DFT results

Crystal	Symmetry	Functional	Remark	Heat of formation [eV per atom]	expt.
rock-salt lithium hydride	-	revPBE+D3	-	-0.53	formation enthalpy -90.54 kJ/mol (298.15 K)
KAl3(SO4)2(OH)6	R-3m	vdW-DF3-opt2	-	-1.97	formation enthalpy -5169.7 kJ/mol (298.15 K)
trigonal manganese dibromide (MnBr2)	P-3m1	hybrid DFT (HSE06)	-	-1.33	formation enthalpy -96 kcal/mol (298 K)
tetragonal lutetium nickel borocarbide (LuNi2B2C)	I4/mmm	vdW-DF3-opt2	-	-0.53	-
γ′-tetrairon mononitride	-	BEEF-vdW, with its ensemble's spread	-	-0.01	formation enthalpy -10.9 kJ/mol (298 K)
orthorhombic NiYC2	Amm2	vdW-DF2	-	-0.34	-
α-nickel monosulfide	-	revPBE	-	-0.19	formation enthalpy -92.8 kJ/mol (NiAs type, 298 K)
cubic uranium(IV) oxide (UO2)	Fm-3m	HSE06, corrected for spin-orbit coupling	-	-3.79	formation enthalpy -1085 kJ/mol (298 K)
triclinic KSbSe2	P-1	r²SCANh	-	-0.83	-
cubic cesium hexaiodostannate(IV) (Cs2SnI6)	Fm-3m	r²SCAN0	-	-1.12	-
orthorhombic RbH3Se2O6	P2_12_12_1	revTPSS	-	-0.97	-
monoclinic Ta2K3AsSe11	Cc	PBE+D3	-	-0.71	-
tetragonal Ru2Ge3	P-4c2	RPBE	-	-0.31	-
heazlewoodite (nickel subsulphide)	-	DFT (r2SCAN)	-	-0.43	formation enthalpy -216 kJ/mol, or -0.4477 eV/atom (298 K)
δ-aluminum oxide hydroxide	Pmn2_1	revTPSS	-	-2.25	AlO(OH) (boehmite, Cmcm): formation enthalpy -998.5 kJ/mol (298 K)
orthorhombic CuGeO3	Pmma	BLYP	it relaxed far from the starting structure	-1.23	-
B2 NiGa	Pm-3m	DFT (PBEsol)	-	-0.41	formation enthalpy -91 kJ/mol, or -0.47 eV/atom (B2)
orthorhombic iridium monosilicide	-	BEEF-vdW, with its ensemble's spread	-	-0.66	formation enthalpy -134 kJ/mol (298 K)
Li2ZnGe	F-43m	rev-vdW-DF2	-	-0.34	-
orthorhombic silicon(IV) selenide	Ibam	PBE+D3	-	-0.39	formation enthalpy -180 kJ/mol (298 K, thermochemical tables)
monoclinic antimony telluride iodide (SbTeI)	C2/m	HSE06, corrected for spin-orbit coupling	-	-0.24	formation enthalpy -55.9 kJ/mol (at 298 K, by electromotive force measurements)
C1b NiMnSb	-	DFT (r2SCAN)	-	-0.38	-
monoclinic niobium(V) fluoride (NbF5)	C2/m	vdW-DF3-opt2	-	-3.21	formation enthalpy -1814 kJ/mol (MoF5 type)
orthorhombic VPbO3Cl	Pnma	B3LYP	-	-2.08	-
spinel V2FeO4	-	vdW-DF2	-	-2.26	-
orthorhombic Ga4Bi2O9	Pbam	optB88-vdW	-	-1.81	-
monoclinic diphosphorus pentaselenide (P2Se5)	P2_1/c	PBE0	-	-0.05	-
calcium metagermanate perovskite	Pnma	vdW-DF-cx	-	-2.42	CaGeO3 (P-1): formation enthalpy -1280 kJ/mol (298 K, thermochemical tables)
cubic strontium metagermanate	-	DFT (LDA)	-	-2.61	-
orthorhombic calcium dibromide	-	HSE06+D3	-	-2.26	formation enthalpy -162.2 kcal/mol (298 K)
alpha-beryllium dihydride	-	MACE-MPA-0 (a learned potential that was trained on PBE), at its own relaxed structure and not DFT's	-	-0.05	BeH2 (phase not stated): formation enthalpy -4.6 kcal/mol (298.15 K)
hexagonal Ba4Ge3S9Cl2	P6_3	optB88-vdW	-	-1.53	-